{"formula": "tetragonal Ga₂AlSbAs₂", "sg": "I4̄m2", "xc": "PBE+D4", "electron band mass [m_0]": 0.03}
{"formula": "monoclinic zinc metastannate", "sg": "C2/m", "case": "+3% uniaxial strain along [001]", "xc": "HSE06@PBE", "computed bandgap energy [eV]": 2.41, "experiment": "unstrained ZnSnO3 (R-3): band gap 3.7 eV (powder, optical absorption)"}
{"formula": "rhombohedral ScAlIn₂O₆", "sg": "R3", "case": "-1.2% biaxial strain in the (10-10) plane", "xc": "r2SCAN meta-GGA", "lattice parameter c [angstrom]": 13.85, "mass per unit volume [g/cm³]": 5.939, "mean NN distance [angstrom]": 1.972, "minimum distance from Sc to its nearest neighbors [angstrom]": 2.033, "longest Sc bond length in the first coordination shell [angstrom]": 2.210, "out-of-plane strain ε⊥ for the (101̄0) orientation [%]": 0.967}
{"formula": "monoclinic Ru₂CoNiSi₈", "sg": "C2/m", "xc": "DFT (PBE)", "cell volume per atom [Å³/atom]": 14.1}
{"formula": "monoclinic carbon dioxide", "sg": "C2", "case": "-4.5% biaxial strain in the (001) plane, other dimensions held", "xc": "PET-MAD-S 1.6+D3(BJ) (machine-learned potential)", "strain energy per atom [meV/atom]": 43.46, "average of the two in-plane principal stresses (tension taken as positive) [GPa]": -18.71}
{"formula": "orthorhombic Na₄AgInH₈", "sg": "Cmmm", "xc": "PET-OMAD-S (machine-learned potential)", "ΔEf [eV atom⁻¹]": 0.10}
{"formula": "monoclinic Li₂Mn₃GaO₆", "sg": "C2", "xc": "PBE+U", "highest spin moment of any atom [μ_B]": 4.580}
{"formula": "orthorhombic Cd₃Hg₃Zn₂Se₈", "sg": "Cmm2", "xc": "DFT (PBEsol)", "longest Zn bond length in the first coordination shell [angstrom]": 2.461}
{"formula": "cubic CsKPdF₆", "sg": "F4̄3m", "xc": "PET-OMAD-S+D3(BJ) (machine-learned potential)", "B0 [GPa]": 19}
{"formula": "MgCd2STe2", "sg": "Imm2", "case": "+1% biaxial strain in the (100) plane", "xc": "PET-OMat-S (machine-learned potential)", "cell volume per atom [Å³/atom]": 32.1}
{"formula": "monoclinic tin(II) iodide", "sg": "C2/m", "case": "on the lattice of CoI2", "xc": "rVV10", "remark": "doubtful", "average DOS within approximately ±0.4 eV of the Fermi level [states/eV per atom]": 0.042}
{"formula": "monoclinic NaLiSn₄As₄", "sg": "P2/m", "case": "-1.6% biaxial strain in the (001) plane", "xc": "r2SCAN meta-GGA", "computed bandgap energy [eV]": 0.00}